compound	space group	system	observed	theory	remark	result
potassium sodium titanium fluoride KNaTiF6	P312, no. 149	-	-	DFT-r2SCAN	without LO-TO splitting	top zone-centre optical mode 596 cm-1
zirconium silicide Zr2Si	I4/mcm, no. 140	-	a = 6.612, c = 5.294 Å (CuAl2 type (C16), X-ray diffraction), density 5.99 g/cm³ (tetragonal, theoretical density)	DFT-r2SCAN	-	lattice constant a 6.635 angstrom; c-axis length 5.290 angstrom; density 6.005 g/cm³; mean NN distance 2.768 angstrom; Si–neighbour distance averaged over the 10 closest atoms 2.793 angstrom
lead oxide PbO	Pnma, no. 62	at 1 GPa	PbO (P4/nmm) at ambient pressure: smallest direct gap 2.84 eV (300 K, optical absorption)	GLLB-SC	-	computed lowest direct bandgap 3.369 eV
CaWO4	I41/a	-	bulk modulus 76.5 GPa (scheelite, single crystal, 298 K, adiabatic)	DFT-r2SCAN	-	bulk modulus K 85 GPa
magnesium cadmium telluride MgCd2Te3	P-3m1, no. 164	-	-	DFT-r2SCAN	-	density 6.334 g/cm³; mean NN distance 3.013 angstrom; lattice constant a 4.273 angstrom; c-axis length 10.47 angstrom; ⟨d⟩ from the Te site to its 6 NNs 3.023 angstrom
CoPt5Cu6 intermetallic	P-62m, no. 189	-	-	DFT-r2SCAN	doubtful	isotropic shear modulus μ (Hill approximation) 68.03 GPa; Young's modulus E in the Hill approximation 183.8 GPa; ω_max(Γ) of the simulation cell 236.5 cm-1; formation energy referenced to the P63/mmc phases of CoCu and PtCu 12.72 meV per atom; polycrystalline Poisson's ratio ν (Hill average) 0.351; longitudinal wave velocity of the polycrystalline aggregate 4.492 km/s
lead sulfide PbS2	R-3m, no. 166	on the lattice of SnS2	-	rVV10	-	mean NN distance 2.706 angstrom; ⟨d⟩ from the Pb site to its 6 NNs 2.706 angstrom
WC-type RuB	-	+3.6% biaxial strain in the (11-20) plane, other dimensions held	-	DFT-r2SCAN	-	mean NN distance 2.225 angstrom; shortest Ru–neighbor distance in the first coordination shell 2.225 angstrom; largest Ru–ligand distance in the first coordination shell 2.251 angstrom
Hf3S4Se2	Cm, no. 8	-	-	rVV10	-	bulk modulus K 38 GPa
LiScAgAl intermetallic	F-43m, no. 216	-	-	MS2	-	formation energy per atom -0.35 eV/atom
ordered Mg0.5Cd0.25Zn0.25Se0.5S0.5	Cm, no. 8	-	-	DFT-PBEsol	-	polycrystalline shear wave velocity 2.162 km/s; θ_D^el 251.6 K
hcp Hf	-	+0.5% biaxial strain in the (10-10) plane	unstrained Hf (P63/mmc): volume 22.35 Å³/atom (diffraction)	DFT-PBEsol	-	average volume per atom 21.7 Å3/atom